First-principles data

Calculations on an ultrathin sheet of trigonal SnSSe [P3m1] (2 layers thick) with PBE+D3 yield a cleavage energy of 0.33 J/m².

Experiment gives GeBi2Te4 (alloy, R-3m) a band gap of 0.18 eV (10 K, photon-energy-dependent ARPES). Calculations on rhombohedral GeBi2Te4 [R3m] with HSE06 hybrid DFT (remark: doubtful: the step to a band edge, which was taken from another method's bands, may not hold here) yield a computed band gap of 0.49 eV.

Calculations on a (001)-cut slab of FeSi (iron monosilicide) (t ≈ 9 Å, outermost Fe atoms replaced with Ru) with r²SCAN+rVV10 yield a density of states within about 0.2 eV of the Fermi level of 0.624 states/eV per atom, a spin polarisation near the Fermi level of -51.35 % and a largest spin moment on one atom of 1.623 μB.

With DFT (PBEsol), we obtain for monoclinic Pd5Pt3Ge4Si4 [Pm] a computed band gap of 0.00 eV.

With DFT (PBEsol), we obtain for a neutral N vacancy (next to 2 Si) in HfSi5N8 [I-4] (28-atom cell) a net spin moment of the cell of 0.999 μB and a largest spin moment on one atom of 0.172 μB.

With PBEsol+D3(BJ), we obtain for trigonal CaMg2Bi2 [P-3m1] a computed smallest direct gap of 0.578 eV.

Calculations on the (11-20) surface of NaAlSSe [R3m] (9.0 Å film) with PBE0@PBE yield an electron affinity of 2.19 eV.

Calculations on the (100) surface of MgCuP [Pnma] (12.9 Å film) with DFT (PBEsol) yield a mean distance to the nearest neighbour of 2.418 Å, a distance between the film's outermost nuclei of 12.04 Å and a shortest distance between two atoms of 2.279 Å.